formula; symmetry; system; experiment; functional; remark; result
CdPbSe2; R-3m; -; -; r2SCAN; without LO-TO splitting; highest zone-center phonon 156 cm-1
bismuth oxyselenide; I4/mmm; -; -; PBE; -; calculated smallest direct gap 1.508 eV
ordered IrGe0.25Si0.75; R3; -; -; MACE-MPA-0 (machine-learned potential); without LO-TO splitting; highest zone-center phonon 320 cm-1
Mg5Zn3O8; R3m; -1.5% biaxial strain in the (0001) plane; -; r2SCAN; -; calculated band gap 3.17 eV
aluminium antimonide; Pmmn; biaxially strained by +0.8% in the (100) plane; unstrained AlSb (F-43m): highest zone-centre phonon = 319 cm⁻¹ (infrared reststrahlen reflectivity); PBEsol; without LO-TO splitting; highest zone-center phonon 213 cm-1
PtIn2; Fm-3m; +1% biaxial strain in the (001) plane; -; PBEsol; -; calculated band gap 0.00 eV
CoEr3GaS7; P63; -; -; PBE; -; volume 19.9 Å³/atom
ordered K1.5Na0.5SO4; P-3m1; biaxially strained by +2.4% in the (10-10) plane; unstrained K1.5Na0.5SO4 (P-3m1): volume = 14.59 Å³/atom (diffraction); PBEsol; -; volume 15.0 Å³/atom
Co11Ti5; P4mm; biaxially strained by +1.6% in the (100) plane; -; PBEsol; -; "density of states within about 0.4 eV of the Fermi level 1.151 states/eV per atom; spin polarisation near the Fermi level -34.47 %; largest spin moment on one atom 1.110 μB; energy relative to the unstrained cell 3.446 meV/atom; mean in-plane stress, positive in tension 3.266 GPa"
Cu2InO4Sc; C2/m; -; -; PBEsol; -; electron effective mass 0.52 m_e
O6PbSnTi2; P4/mmm; under 3 GPa; -; PBEsol; -; "lattice constant a 3.890 Å; lattice constant c 7.780 Å; density 7.300 g/cm³; mean distance to the nearest neighbour 2.103 Å; shortest distance from Pb to its first shell of neighbours 2.751 Å; longest distance from Pb to its first shell of neighbours 2.764 Å"
Bi2HfO6Pb; Pmm2; -; -; PBEsol; -; hole mass (harmonic mean over directions) 1.093 m_e
BaO9Sr2V3; C2221; -; -; PBE+U; -; magnetic moment 0.20 μB/atom
CdS4Y2; I-42d; -; -; PET-OMAD-S (machine-learned potential); -; bulk modulus 42 GPa
HfNiO4Rb; Imm2; -; -; r2SCAN; -; largest spin moment on one atom 1.910 μB
bridgmanite (magnesium metasilicate); Pnma; -0.75% uniaxial deformation along [100]; -; mBJ; -; hole mass (harmonic mean over directions) 1.786 m_e
AlIn2P2Sb; I-4m2; under biaxial strain of +1.5% in the (001) plane, other dimensions fixed; -; PBE; -; "mean distance to the nearest neighbour 2.582 Å; shortest distance from Al to its first shell of neighbours 2.477 Å; longest distance from Al to its first shell of neighbours 2.477 Å"
TaNb3O8; C2/m; -; -; revPBE; doubtful: it includes the strain energy of another functional's geometry; formation energy -2.44 eV/atom
CaO6Ti3; P4/mmm; lattice parameters set to BaTi3O6 values; -; vdW-DF-cx; -; "density of states within about 0.2 eV of the Fermi level 0.409 states/eV per atom; spin polarisation near the Fermi level 74.38 %; largest spin moment on one atom 1.655 μB"
AlCa2O6Ta; P4/mmm; -; -; PBE; doubtful; electron effective mass 0.42 m_e
ScAlO3; R3c; -; -; LDA; -; calculated band gap 4.73 eV
Ge2HfNiSi2; F222; -; -; PBE; -; "lattice constant a 5.024 Å; lattice constant b 8.165 Å; lattice constant c 9.193 Å; density 7.726 g/cm³; mean distance to the nearest neighbour 2.685 Å; shortest distance from Ge to its first shell of neighbours 2.700 Å"
Cs2LiInCl6; R-3m; +1.6% biaxial strain in the (0001) plane, other dimensions held; -; PET-OMAD-S+D3(BJ) (machine-learned potential); -; "energy relative to the unstrained cell 2.164 meV/atom; mean in-plane stress, positive in tension 0.800 GPa"
ordered Sn0.25Ge0.5Si0.25O2; Cmm2; -; -; LDA; -; calculated smallest direct gap 1.509 eV